Simulation summary

* hexagonal vanadium diboride: PBE atomic volume 7.8 Å^3/atom; vs experiment: volume 7.93 Å³/atom (295 K, diffraction)
* ordered Ta₁.₅Nb₁.₅Al₂ in Amm2, with the lattice vectors of Ta₃Nb₃Ga₄: PBE DOS within ~0.2 eV of EF 0.362 states/eV per atom
* magnesium plumbide in Fm3̄m, +2% [110] uniaxial strain, lateral dimensions fixed: PBE (remark: without LO-TO splitting) highest-frequency Γ mode without LO–TO splitting 223 cm-1
* BaBi₂Ca₂ in Cmc2₁: PBE formation energy from the elements -0.90 eV per atom
* C₆Nb₂TaV₃ in P6̄, +1.2% [112̄0]/[11̄00] shear strain: r²SCAN DOS within ~0.4 eV of EF 0.463 states/eV per atom
* AsHLi₄ in I4₁/a, -2.25% [001] uniaxial strain, lateral dimensions fixed: PBEsol low-frequency dielectric constant 23.9
* PtRu₂ in C2/m: PBEsol atomic volume 13.9 Å^3/atom
* KLaTi2O6 in P4/mmm, on the lattice of KLaHf2O6: AM05 (remark: doubtful) electron band mass 0.70 m₀
* AlB₅P₆ in Cm, +0.8% [100] uniaxial strain: PBE atomic volume 13.2 Å^3/atom
* AgCu₂In in F4̄3m: PBE atomic volume 16.0 Å^3/atom
* B1 yttrium arsenide: LDA atomic volume 23.0 Å^3/atom; vs experiment: volume 24.21 Å³/atom (diffraction)
* Ge₂HfO₈Zr in P4̄m2: HSEsol computed band gap 4.71 eV